We ran r²SCAN on Co2Al2Si (space group P-3m1) and found that its highest vibration at Γ, without the longitudinal shift is 401 cm⁻¹, its lowest optical vibration is 232 cm⁻¹ and its root-mean-square frequency of the vibrations is 285 cm⁻¹.
When silicon(IV) oxide (space group C2/m) is calculated with r²SCAN, the highest vibration at Γ, without the longitudinal shift is 1260 cm⁻¹, the share of the strongest infrared line between 770 and 1250 cm⁻¹ in the strength of all is 25 %, the strength of the strongest infrared line between 770 and 1250 cm⁻¹ is 593 km/mol per formula unit, the strength per volume of all the infrared lines between 770 and 1250 cm⁻¹ is 32.46 km/mol per Å³ and the strongest infrared line between 770 and 1250 cm⁻¹ is 1101 cm⁻¹. In experiments on SiO2 (P42/mnm), the highest zone-centre phonon is 966.2 cm⁻¹ (Raman).
We ran r2SCAN+U on Cu3Co2ScO6 (space group P63/mcm) and found that its highest vibration at Γ, without the longitudinal shift is 741 cm⁻¹, its share of the strongest infrared line in the strength of all is 53 %, its strength of the strongest infrared line is 2946 km/mol per formula unit, its strength per volume of all the infrared lines is 43.34 km/mol per Å³ and its frequency of the strongest infrared line is 538 cm⁻¹.
We ran r²SCAN on sodium iodide (space group P63/mmc) and found that its highest vibration at Γ, without the longitudinal shift is 190 cm⁻¹, its share of the strongest infrared line in the strength of all is 65 %, its strength of the strongest infrared line is 134 km/mol per formula unit, its strength per volume of all the infrared lines is 3.03 km/mol per Å³ and its frequency of the strongest infrared line is 117 cm⁻¹. Experiment gives NaI (Fm-3m) a highest zone-centre phonon of 115 cm⁻¹ (film, far-infrared transmission).
When downeyite (selenious anhydride) is calculated with r2SCAN+rVV10, the highest vibration at Γ, without the longitudinal shift is 937 cm⁻¹, the strongest Raman line between 700 and 1400 cm⁻¹ is 874 cm⁻¹, the scattering efficiency of the strongest Raman line between 700 and 1400 cm⁻¹ is 885.9 10⁻⁹ per cm and steradian, the share of the strongest Raman line between 700 and 1400 cm⁻¹ in the spectrum's area is 28 % and the scattering efficiency of all the Raman lines between 700 and 1400 cm⁻¹, longitudinal ones aside is 998.0 10⁻⁹ per cm and steradian.